First-principles data

| Crystal | Symmetry | Case | Functional | Result | experimental value |
|---|---|---|---|---|---|
| Au1 Fr1 Se1(100) | Cmcm | 14.6 Å thick film | sX-LDA | theoretical direct band gap 1.919 eV | - |
| Ag1 In1 S3 Ti1 | Cmcm | - | HISS | theoretical direct band gap 0.601 eV; directional harmonic mean hole mass ⟨1/mh*⟩⁻¹ 0.210 mₑ | - |
| Mg1 O3 Zn2(112̄0) | P3̄m1 | 7.5 Å thick film | HISS | theoretical direct band gap 2.918 eV | Mg1 O3 Zn2 (alloy, P63mc): band gap 3.99 eV (film, optical transmission) |
| Ag2HgGeTe4 | I-42m | (100) surface, 6.3 Å film | PBEsol | theoretical direct band gap 0.879 eV | - |